- ordered NaCl0.8I0.2 (P4/mmm, No. 123): PBE ρ_calc 2.414 g cm⁻³, mean nearest-neighbour distance 2.948 angstrom, lattice parameter a 8.443 angstrom, length of lattice vector c 3.702 angstrom, avg. 1NN shell distance (Na site) 3.041 angstrom
- NbCo2 (Fd-3m, No. 227): LDA ρ_calc 9.793 g cm⁻³, mean nearest-neighbour distance 2.463 angstrom, lattice parameter a 6.588 angstrom, average Nb-site bond length (16 nearest neighbors) 2.762 angstrom; vs measured: a = 6.769 Å (C15, powder, XRD Rietveld)
- cubic Mn3Ga (Fm-3m, No. 225), uniaxial strain ε = +3% along [110]: PBEsol ρ_calc 8.316 g cm⁻³, mean nearest-neighbour distance 2.467 angstrom, shortest Mn–X distance (X in the first shell) 2.466 angstrom, maximum distance from Mn to its first-shell neighbors 2.493 angstrom, average Poisson strain -0.958 %; vs measured: unstrained Mn3Ga (tetragonal, I4/mmm): density = 7184 kg/m³ (300 K, from X-ray cell)
- NbMo (Cmmm): PBE ρ_calc 9.341 g cm⁻³, mean nearest-neighbour distance 2.779 angstrom, lattice parameter a 3.228 angstrom, lattice parameter b 4.596 angstrom, length of lattice vector c 4.525 angstrom, average Nb-site bond length (8 nearest neighbors) 2.794 angstrom
- CoTi2 (Fm-3m): PBEsol ρ_calc 5.501 g cm⁻³, mean nearest-neighbour distance 2.475 angstrom, lattice parameter a 5.716 angstrom, average Ti-site bond length (4 nearest neighbors) 2.475 angstrom
- cubic PbMoO3: PBEsol ρ_calc 9.286 g cm⁻³, mean nearest-neighbour distance 2.152 angstrom, lattice parameter a 3.975 angstrom, average Pb-site bond length (12 nearest neighbors) 2.811 angstrom; vs measured: a = 3.999 Å (neutron powder diffraction at room temperature)
- ScAlSb2 (P4/mmm, No. 123): PBEsol ρ_calc 5.404 g cm⁻³, mean nearest-neighbour distance 2.858 angstrom, lattice parameter a 4.042 angstrom, length of lattice vector c 5.931 angstrom, average Sb-site bond length (6 nearest neighbors) 2.894 angstrom
- WAg (Pm-3m, No. 221): PBEsol ρ_calc 15.12 g cm⁻³, mean nearest-neighbour distance 2.750 angstrom, lattice parameter a 3.176 angstrom, shortest interatomic distance involving W 2.750 angstrom
- W2Ta (I4/mmm): PBEsol ρ_calc 18.69 g cm⁻³, mean nearest-neighbour distance 2.744 angstrom, lattice parameter a 3.184 angstrom, length of lattice vector c 9.618 angstrom, average Ta-site bond length (8 nearest neighbors) 2.784 angstrom
- ordered ZnSe0.5S0.5 (P6_3mc, No. 186), P3m1 ordered phase, 50% dissimilar pairs: PBEsol ρ_calc 4.825 g cm⁻³, mean nearest-neighbour distance 2.353 angstrom
- K2TaSbO6 (P4/mmm, No. 123): PBE ρ_calc 6.091 g cm⁻³, mean nearest-neighbour distance 2.174 angstrom, lattice parameter a 4.027 angstrom, length of lattice vector c 8.019 angstrom, average Sb-site bond length (6 nearest neighbors) 2.012 angstrom
- tetragonal CsAuI3: r2SCAN ρ_calc 5.508 g cm⁻³, mean nearest-neighbour distance 2.965 angstrom, lattice parameter a 8.362 angstrom, length of lattice vector c 12.26 angstrom, avg. 1NN shell distance (I site) 2.657 angstrom; vs measured: a = 8.284, c = 12.092 Å (297 K, diffraction)